With LDA, we obtain for Co9Ni2Ir (#189) (remark: doubtful: it includes the strain energy of another functional's geometry) an energy relative to the composition-weighted average of Co3Ni and Co3Ir in their P-6m2 forms of -18.53 meV/atom.
With SCAN, we obtain for antiperovskite Fe3PdN a calculated E_gap of 0.0 eV.
Calculations on Cs6OS2 (#164) with PBEsol yield a calculated E_gap of 2.2 eV.
Calculations on ZnSe (P63/mmc) with PET-OMAD-S (machine-learned potential) yield an energy relative to zinc blende of 272.9 meV/atom.
With r²SCAN, we obtain for ZrRh2Zn (#225) a density of states N(E) averaged over approximately EF ± 0.2 eV of 0.212 states/eV per atom, a mean carrier speed at the Fermi energy of 4.831 10⁵ m/s, a Drude plasma energy ħω_p averaged over directions of 2.997 eV and a ρ0λ averaged over transport directions of 32.34 10⁻¹⁶ Ω m².
With PBEsol, we obtain for ScIn2AuO6 (#2) (remark: doubtful) a hole effective mass mh* harmonically averaged over directions of 1.777 m0.
With PBEsol, we obtain for CaLaPdCu (#216) a formation energy from the elements of -0.4 eV atom⁻¹.
Calculations on TiSn2 (#139) with BEEF-vdW yield a density of states N(E) averaged over approximately EF ± 0.2 eV of 1.102 states/eV per atom, a mean carrier speed at the Fermi energy of 3.899 10⁵ m/s, a Drude plasma energy ħω_p averaged over directions of 5.106 eV, an unscreened plasma energy in the basal plane of 5.240 eV, a c-axis Drude plasma frequency of 4.828 eV and a ρ0λ averaged over transport directions of 9.559 10⁻¹⁶ Ω m².
With ωB97X, we obtain for CaPbSSe (#160) a calculated E_gap of 6.3 eV.
Calculations on Mg5SeTe4 (#119) with r²SCAN yield a static εr of 7.
Calculations on CsBrF2 (#58) with HSE06 yield a calculated E_gap of 5.2 eV.
Calculations on InCrO2 (#166) with r²SCAN+rVV10 yield a density of states N(E) averaged over approximately EF ± 0.4 eV of 0.071 states/eV per atom, a degree of spin polarisation around EF of 8.83 % and a max. atomic spin moment ms of 2.593 μ_B.
Calculations on TmZn2 (Imma) with LDA yield a calculated E_gap of 0.0 eV.
Calculations on FeCoB2 (Imm2) with r²SCAN yield a formation energy from the elements of 0.0 eV atom⁻¹.
With PBE0, we obtain for CsI2 (#12) an atomic volume of 60 Å3/atom.
With HSE12s, we obtain for Ti2VBi (P4/mmm) a calculated E_gap of 0.0 eV.
In the lab, unstrained CdP2 (P43212) shows a refractive index of 3.281 (single crystal, at 632.8 nm, along c, 293 K). In the lab, unstrained CdP2 (tetragonal) shows an electronic permittivity of 7.7 (single crystal, along c, 300 K, infrared reflectivity oscillator fit). Calculations on CdP2 (Pna21) (-1% uniaxial strain along [010]) with PBEsol yield a lowest zone-center optical phonon frequency (negative if imaginary) of 56.53 1/cm, an average high-frequency dielectric constant of 10.05 and a n∞ (orientational average) of 3.170.
Calculations on Mg2AuRh (#123) with r²SCAN (remark: doubtful) yield a mean carrier speed at the Fermi energy of 6.239 10⁵ m/s.
Calculations on PtPdAgIn (#47) with MACE-MPA-0 (machine-learned potential) yield a K0 of 128 GPa.
Calculations on stannite Cu2ZnGeS4 (I-42m) (-1.5% biaxial strain in the (001) plane) with r²SCAN yield a strain energy of 2.716 meV/atom and a direction-averaged in-plane stress σip (positive for tension) of -1.595 GPa.
Calculations on AlGaN2 (P4/nmm) (4 + 4 superlattice) with HSE06 yield a calculated E_gap of 2.9 eV.
With MACE-MPA-0+D3(BJ) (machine-learned potential), we obtain for In4TeSe2S (Pm) a GH of 11.50 GPa, a Young's modulus E in the Hill approximation of 29.59 GPa and a Poisson's ratio from the Hill-averaged bulk and shear moduli of 0.287.
With r²SCAN, we obtain for InAl4P3As2 (#160) (at 3 GPa) a volumetric strain of -3.443 %.
Calculations on Ag2TeI4 (I4/m) with MACE-MPA-0 (machine-learned potential) (remark: without LO-TO splitting) yield a maximum zone-center phonon frequency (no LO-TO splitting) of 131 1/cm.